Simulation summary

formula, symmetry, system, functional, remark, result, observed
Ta4Nb2N3, C2/m, -, LDA, -, N(E) within ~0.2 eV of EF 0.366 states/eV per atom, -
Ti2NbN3, I4/mmm, -, PBEsol, -, average volume per atom 9.7 Å3/atom, -
PbSi3C3Sn, P3m1, -, r²SCAN+rVV10, doubtful: it includes the strain energy of another functional's geometry, ΔEf 0.39 eV atom⁻¹, -
GePb2C2, R3m, at 3 GPa, rVV10, -, a-axis lattice constant 3.817 Å; cell parameter along the c axis 50.51 Å; calculated density 7.988 g/cc; mean nearest-neighbour (NN) spacing 2.093 Å; minimum first-shell coordination distance d_min of Ge 1.961 Å; first-shell Ge bond distance (max.) 2.444 Å, -
BiInSe3, -, "nanosheet, in-plane strain: +1.6%, biaxial", r2SCAN, doubtful, ionization potential (IP) 6.46 eV, -
LiTiCo6C2, P4/mmm, -, r2SCAN, doubtful, ΔEf -0.03 eV atom⁻¹, -
W2Ti2S7Se, Cm, -, GFN1-xTB (tight binding), without LO-TO splitting, ω_max(Γ) 400 1/cm, -
Mg4TeSeS2, Cm, -, PW91, doubtful: it includes the strain energy of another functional's geometry, ΔEf -1.26 eV atom⁻¹, -
MoNbN2, P-6m2, -, r2SCAN, -, N(E) within ~0.2 eV of EF 0.458 states/eV per atom; avg. Fermi velocity vF 4.003 10⁵ m/s, -
BiAuNiSn, P3m1, -, PET-OMat-S (machine-learned potential), -, Voigt–Reuss–Hill shear modulus 27.38 GPa; isotropic Young's modulus in the Voigt–Reuss–Hill (VRH) scheme 74.14 GPa; elastic constant C11 118.2 GPa; elastic constant C12 63.51 GPa; elastic constant C13 65.87 GPa; elastic constant C33 136.5 GPa, -
HfOS, P213, -, HSE06@PBE, -, calculated band gap 4.11 eV, -
NiSi2, Fm-3m, at 4 GPa, PET-MAD-S 1.6 (machine-learned potential), -, lowest optical phonon frequency at Γ (imaginary shown as negative) 339.1 1/cm, -
WMo2ReS8, Pmm2, "uniaxial strain ∥ [100]: +3%, transverse dimensions constant", r²SCAN+D3(BJ), -, mean nearest-neighbour (NN) spacing 2.391 Å; minimum first-shell coordination distance d_min of Re 2.361 Å; first-shell Re bond distance (max.) 2.399 Å, -
cubic perovskite BaRuO3, Pm-3m, at p = 4 GPa, PBEsol, without LO-TO splitting, ω_max(Γ) 552 1/cm, "BaRuO3 (9-layer polytype, R-3m) at ambient pressure: highest zone-centre phonon 625 cm⁻¹ (single crystal, 300 K, Raman scattering)"
Fe5Co2PdNi2, P4/mmm, +1.5% uniaxial strain along [001], EAM (force field), doubtful: it relaxed to a cell whose proportions differ from the given one's by over 8%, average volume per atom 11.8 Å3/atom, -
luberoite (Pt5Se4), -, (001)-plane biaxial strain: -1.5%, r2SCAN, -, first-shell Pt bond distance (max.) 2.692 Å; strain perpendicular to the (001) plane 1.502 %, -
ordered W0.5Mo0.5Te2, Pm, (001)-plane biaxial strain: -1%, PBE+D3(BJ), -, a-axis lattice constant 6.237 Å; unit-cell parameter b 3.447 Å; cell parameter along the c axis 13.62 Å; calculated density 8.964 g/cc; mean nearest-neighbour (NN) spacing 2.736 Å; minimum first-shell coordination distance d_min of Mo 2.697 Å, -
AgF2, -, nanosheet, MS2, doubtful: it includes the strain energy of another functional's geometry, ΔEf -0.91 eV atom⁻¹, -
GaSe, -, "sheet, on the lattice of GaS", HSE06@PBE, -, E_vac − E_CBM 3.31 eV, -
W2CAl, R-3m, -, PBEsol, -, average volume per atom 13.1 Å3/atom, -
cubic PbTiO3, -, starting symmetry: Pmmm, LDA, -, calculated band gap 1.51 eV, -
TaNbCo4, P-6m2, -, PBEsol, -, a-axis lattice constant 4.697 Å; cell parameter along the c axis 7.654 Å; calculated density 11.57 g/cc; mean nearest-neighbour (NN) spacing 2.471 Å; minimum first-shell coordination distance d_min of Ta 2.742 Å; first-shell Ta bond distance (max.) 2.891 Å, -
ε-Cu3Sn, Pmmn, (001)-plane biaxial strain: +1.2%, LDA, -, N(E) within ~0.2 eV of EF 0.251 states/eV per atom; E(ε) − E(0) 1.945 meV/atom; mean in-plane stress (negative in compression) 2.003 GPa, -
CuTl5Se8, P-42m, -, PBE0, -, calculated band gap 0.83 eV, -
TaPbSe2, P-6m2, -2% uniaxial strain along [11-20], r2SCAN, doubtful, E(ε) − E(0) 3.237 meV/atom, -
Hf3S2Se3Te, P3m1, -1.2% biaxial strain in the (0001) plane, PBE+D3(BJ), -, N(E) within ~0.2 eV of EF 0.179 states/eV per atom; E(ε) − E(0) 3.161 meV/atom; mean in-plane stress (negative in compression) -1.781 GPa, -
Sm3InN, Pm-3m, "uniaxial strain ∥ [001]: +1.5%, transverse dimensions constant", PBE, -, net magnetization 3.45 Bohr magnetons per atom, -
La3FeAl2O9, P4/mmm, -, PBE, -, N(E) within ~0.4 eV of EF 0.183 states/eV per atom; spin polarization near the Fermi level -59.00 %, -
δ′-NbN, P63/mmc, -, PBEsol, -, average volume per atom 10.6 Å3/atom, volume 10.55 Å³/atom (diffraction)
orthorhombic tridymite (SiO2), C222_1, uniaxial strain ∥ [010]: +3%, PBEsol, -, ε(0) 4.0, "unstrained SiO2 (amorphous, vitreous silica): static permittivity 3.8 (293 K)"
CuZn4O5, R3m, -, BLYP, -, net magnetization 0.00 Bohr magnetons per atom, -
HfVN2, P4/mmm, non-spin-polarized, PBE, doubtful: it includes the strain energy of another functional's geometry, energy relative to the ferromagnetically initialized configuration 47.04 meV per V atom, -